DFT results

Formula & Symmetry & System & Theory & Remark & Result & experiment \\
\hline
O3-NaCoO$_2$ & - & temperature: 300, grain: 20 & r2SCAN+U & - & lattice thermal conductivity in its best direction at 300 K by the Boltzmann equation in r2SCAN+U 53.03 W/(m K); mean lattice thermal conductivity with one isotope of each element at 300 K by the Boltzmann equation in r2SCAN+U 40.75 W/(m K); share of the heat-carrying phonons' scattering that is by four-phonon collisions at 300 K by the Boltzmann equation in r2SCAN+U 9.0 %; free path beyond which half of the heat is carried at 300 K by the Boltzmann equation in r2SCAN+U 50.8 nm; lattice thermal conductivity along a at 300 K by the Boltzmann equation in r2SCAN+U 53.03 W/(m K); lattice thermal conductivity along b at 300 K by the Boltzmann equation in r2SCAN+U 53.03 W/(m K) & thermal conductivity = 37 W/(m K) (in the basal plane, 300 K) \\
Tb$_2$CrTaO$_7$ & P4$_1$22 & temperature: 300 & r2SCAN+U & without scattering by spins & lattice thermal conductivity in its best direction at 300 K by the Boltzmann equation in r2SCAN+U 1.42 W/(m K); mean lattice thermal conductivity with one isotope of each element at 300 K by the Boltzmann equation in r2SCAN+U 1.28 W/(m K); lattice thermal conductivity along a at 300 K by the Boltzmann equation in r2SCAN+U 1.21 W/(m K); lattice thermal conductivity along b at 300 K by the Boltzmann equation in r2SCAN+U 1.21 W/(m K); lattice thermal conductivity along c at 300 K by the Boltzmann equation in r2SCAN+U 1.42 W/(m K) & - \\